First-principles data

formula & space group & case & method & remark & result & experimental value \\
\hline
orthorhombic ZnGeN2 & - & - & PBE & - & electron effective mass 0.17 electron masses & - \\
Sc3In2N5 & R-3m & - & PBE & - & hole mass (harmonic mean over directions) 0.417 m_e & - \\
Sc2AlN3 & P-3m1 & at the lattice parameters of Sc2GaN3 & PBE & - & bulk modulus 178 GPa & - \\
CdHgSeTe & Pmm2 & - & PBE+D3 & doubtful: it includes the strain energy of another functional's geometry & formation energy -0.3 eV per atom & - \\
K2AuScCl6 & Fm-3m & - & LAK & - & electron effective mass 0.52 electron masses & - \\
Hf3VS8 & P2/m & -1% uniaxial strain parallel to [010] & PBE+D3(BJ) & - & volume 20 Å³ per atom & - \\
AuBi3 & Pm-3m & - & LDA & - & volume 26 Å³ per atom & - \\
HfTaSe4 & P2/m & - & PBE+D3(BJ) & - & density of states within about 0.2 eV of the Fermi level 0.354 states/eV per atom; Drude plasma energy (mean over directions) 3.606 eV; resistivity times mean free path, ρλ (mean over directions) 22.17 10⁻¹⁶ Ω m² & - \\
Na2ZnBr4 & Pnma & (001) in-plane biaxial strain of +1.6%, no out-of-plane cell relaxation & PBEsol & - & calculated smallest direct gap 3.718 eV & - \\
CoMnP & P-62m & initial space group P-62m & r2SCAN & - & density of states within about 0.2 eV of the Fermi level 0.385 states/eV per atom; spin polarisation near the Fermi level -46.43 %; largest spin moment on one atom 3.254 μB & - \\
Mg6S5Se & P3m1 & - & r2SCAN & - & calculated smallest direct gap 3.461 eV & - \\
Mg3GaAs & Pm-3m & - & PBEsol & - & density of states within about 0.2 eV of the Fermi level 0.576 states/eV per atom; shear modulus (Hill average) 15.03 GPa; Young's modulus (Hill average) 39.94 GPa; elastic constant C11 81.41 GPa; elastic constant C12 17.49 GPa; elastic constant C44 8.58 GPa & - \\
Ga3NPAs & P3m1 & +1.2% isotropic strain within the (11-20) plane & PBEsol & - & volume 18 Å³ per atom & - \\
WMoTe4 & - & 2D slab, under an in-plane biaxial strain of +2% & PBEsol+SOC & doubtful & density of states within about 0.2 eV of the Fermi level 0.183 states/eV per atom & - \\
Ho8Nd4Mn5Bi & Immm & - & PBE & - & lattice constant a 9.623 Å; lattice constant b 9.815 Å; lattice constant c 9.945 Å & - \\
β-Si3N4 & - & +1.5% isotropic strain within the (0001) plane & HSE06@PBE & - & calculated smallest direct gap 5.993 eV & unstrained Si3N4 (Fd-3m): band gap 4.85 eV (powder, soft X-ray emission and absorption) \\